| Crystal | Space group | System | measured | Method | Remark | Result |
|---|---|---|---|---|---|---|
| CaLaYAg | P4mm, no. 99 | - | - | DFT (r2SCAN) | - | electronic DOS in a window of about ±0.2 eV centered on the Fermi energy 1.243 states/eV per atom; directionally averaged bare plasma frequency 2.707 eV; ħω_p,ab 3.250 eV; Drude plasma energy ħω_p along the c axis 0.926 eV; directionally averaged resistivity–mean free path product 24.27 10⁻¹⁶ Ω m²; ρλ figure of merit for basal-plane transport 17.19 10⁻¹⁶ Ω m² |
| Ba4Si3GeO12 | P1, no. 1 | - | - | DFT (r2SCAN) | - | bulk modulus 60 GPa |
| TlScS2 | P63/mmc, no. 194 | - | band gap = 1.51 eV (optical) | r²SCANh | - | computed VBM–CBM gap 1.7 eV |
| AlBiSbInO6 | R3, no. 146 | under 2 GPa | - | hybrid DFT (HSE06) | - | computed min. direct gap 4.335 eV |
| InS | Pnnm | - | volume = 23.29 Å³/atom (diffraction) | DFT (PBEsol) | doubtful: it relaxed to a cell whose proportions differ from the given one's by over 8% | cell volume per atom 23 Å^3/atom |
| Ba2IrH5 | I4mm, no. 107 | - | - | PET-OMAD-S (machine-learned potential) | - | single-crystal elastic constant C44 17.53 GPa; Poisson's ratio (Voigt–Reuss–Hill average) 0.245; longitudinal sound speed in the polycrystalline material 3.266 km s⁻¹; vt (polycrystal) 1.899 km s⁻¹; ΘD (elastic) 249.9 K |
| Hf2TiS2Se4 | P3m1 | -1.5% biaxial strain in the (0001) plane | - | HSE06+D3(BJ) | doubtful | computed VBM–CBM gap 0.4 eV |
| Co2Ni2GeTi | P4mm, no. 99 | - | - | DFT (r2SCAN) | doubtful: it relaxed to a cell whose proportions differ from the given one's by over 8% | lowest optical phonon frequency at Γ (imaginary shown as negative) 123.6 cm^-1 |
| Pb3GeS3Se | Pmmm, no. 47 | in the SnPb3S3Se lattice | - | PET-OMAD-S (machine-learned potential) | - | lowest optical phonon frequency at Γ (imaginary shown as negative) -141.5 cm^-1 |
| Ba3AlO | Pm-3m, no. 221 | - | - | DFT (r2SCAN) | - | ΔEf -1.2 eV/atom |
| K2BaSrI6 | R3, no. 146 | - | - | r²SCAN0 | - | computed VBM–CBM gap 6.1 eV |
| pyrite-type PtSb2 | - | - | highest zone-centre phonon = 202 cm⁻¹ (single crystal, 295 K, far-infrared reflectivity) | DFT (LDA) | without LO-TO splitting | maximum zone-center phonon frequency (no LO-TO splitting) 200 cm^-1 |